According to DFT (LDA), trigonal Cd2ZnS2Se [No. 156] (+0.75% isotropic strain within the (0001) plane) has a computed band gap of 0.49 eV.
As measured, InAs0.50Sb0.50 (alloy, zinc blende, F-43m) has a band gap of 0.11 eV (film, 5 K, magneto-infrared transmission). At the DFT-HSE06 level, CuPt-ordered In2AsSb shows a computed band gap of 0.00 eV.